{"compound": "Ge2Si", "space_group": "No. 44", "method": "PET-MAD-S 1.6 (machine-learned potential)", "V/N [A^3/atom]": 21.9}
{"compound": "NaGdSSe", "space_group": "No. 160", "system": "under biaxial strain of -3% in the (0001) plane", "method": "PBEsol", "V/N [A^3/atom]": 23.1}
{"compound": "WMo6C7", "space_group": "No. 187", "method": "PBEsol", "V/N [A^3/atom]": 10.2}
{"compound": "CuInW2O8", "space_group": "C2/c", "system": "+2.4% biaxial strain in the (100) plane", "method": "PET-OMAD-S (machine-learned potential)", "V/N [A^3/atom]": 11.8, "lab value": "unstrained CuInW2O8 (C2/c): volume 11.68 Å³/atom (diffraction)"}
{"compound": "Co6PtNi", "space_group": "No. 123", "method": "vdW-DF-cx", "V/N [A^3/atom]": 11.2}
{"compound": "ordered In0.5Ga0.5P0.5As0.5", "space_group": "No. 156", "method": "WC", "V/N [A^3/atom]": 24.2}
{"compound": "AlB3N4", "space_group": "No. 187", "system": "P = 0.5 GPa", "method": "r2SCAN+D4", "V/N [A^3/atom]": 10.5}
{"compound": "MoSi2-type Au2Al", "space_group": "I4/mmm", "method": "AM05", "V/N [A^3/atom]": 16.0}